Computed values

RhFe3N (Pm-3m, cubic) by DFT (r2SCAN) (remark: doubtful) -> volume 11 Å³ per atom
NaMnAs (P4/nmm), -1.2% biaxial strain in the (110) plane by MACE-MPA-0+D3(BJ) (machine-learned potential) -> volume 17 Å³ per atom [experiment: unstrained NaMnAs (P4/nmm): volume 20.87 Å³/atom (diffraction)]
body-centered cubic Ni by DFT-PBEsol -> net magnetic moment 0.5 μB per atom [experiment: Ni (bcc, Im-3m): saturation moment per atom 0.52 μB (film under 3.5 nm thick on GaAs(001))]
In2Ca3 (P4/mbm, tetragonal) by AM05 (remark: without LO-TO splitting) -> highest zone-center phonon frequency 190 cm⁻¹